Computed values

- CeIr5 (space group P6/mmm, No. 191), pressure: 20 GPa: r2SCAN lattice constant a 5.131 Å, lattice constant c 4.264 Å, density 18.80 g/cm³, mean distance to the nearest neighbour 2.642 Å, shortest distance from Ir to its first shell of neighbours 2.566 Å, longest distance from Ir to its first shell of neighbours 2.596 Å; vs measured: CeIr5 (P6/mmm) at ambient pressure: a = 5.282, c = 4.328 Å (diffraction)
- TiW7 (space group Cmmm, No. 65): r2SCAN lattice constant a 3.167 Å, lattice constant b 4.491 Å, lattice constant c 17.91 Å, density 17.40 g/cm³, mean distance to the nearest neighbour 2.736 Å
- Al3BN4 (space group Pm, No. 6), pressure: 6 GPa: PBE lattice constant a 4.765 Å, lattice constant b 2.977 Å, lattice constant c 5.184 Å, density 3.338 g/cm³, mean distance to the nearest neighbour 1.727 Å, shortest distance from Al to its first shell of neighbours 1.828 Å
- LaNaO6Ru2 (space group P4/mmm, No. 123): PBEsol lattice constant a 3.924 Å, lattice constant c 7.623 Å, density 6.509 g/cm³, mean distance to the nearest neighbour 2.079 Å
- ordered Ge0.75Si0.25 (space group P3m1, No. 156), +1.2% [1-100] uniaxial strain: PBEsol lattice constant a 3.993 Å, lattice constant c 13.03 Å, density 4.576 g/cm³, mean distance to the nearest neighbour 2.429 Å, shortest distance from Ge to its first shell of neighbours 2.417 Å, longest distance from Ge to its first shell of neighbours 2.472 Å
- NiPd2PtSi4 (space group Pm, No. 6): PBEsol lattice constant a 5.448 Å, lattice constant b 3.487 Å, lattice constant c 5.888 Å, density 8.595 g/cm³, mean distance to the nearest neighbour 2.373 Å, β of the conventional cell 90.25 °
- Ag2LiScCl6 (space group Fm-3m), at 3 GPa: r2SCAN lattice constant a 9.493 Å, density 3.730 g/cm³, mean distance to the nearest neighbour 2.547 Å, shortest distance from Sc to its first shell of neighbours 2.411 Å, longest distance from Sc to its first shell of neighbours 2.411 Å, change in volume -6.836 %
- FeLaReSi2 (space group Imma, No. 74): PBE lattice constant a 3.914 Å, lattice constant b 4.204 Å, lattice constant c 21.11 Å
- Ni4N (space group Pm-3m): PBE lattice constant a 3.730 Å, density 7.960 g/cm³, mean distance to the nearest neighbour 2.020 Å; vs measured: a = 3.72 Å (cubic, Fe4N type)
- Cu8NiSb3 (space group I-4m2, No. 119), +1% [001] uniaxial strain: PBEsol lattice constant a 3.811 Å, lattice constant c 23.18 Å, density 9.200 g/cm³, mean distance to the nearest neighbour 2.681 Å, shortest distance from Sb to its first shell of neighbours 2.652 Å, longest distance from Sb to its first shell of neighbours 2.748 Å
- MgNbO6Ta (space group P-42_1m, No. 113): PBEsol lattice constant a 4.726 Å, lattice constant c 9.165 Å, density 6.395 g/cm³, mean distance to the nearest neighbour 1.988 Å, shortest distance from Nb to its first shell of neighbours 1.964 Å, longest distance from Nb to its first shell of neighbours 1.995 Å
- PtMoS4 (space group P2/m), at 1 GPa: rev-vdW-DF2 lattice constant a 5.146 Å, lattice constant b 3.393 Å, lattice constant c 6.232 Å, density 6.399 g/cm³, mean distance to the nearest neighbour 2.411 Å, shortest distance from Mo to its first shell of neighbours 2.402 Å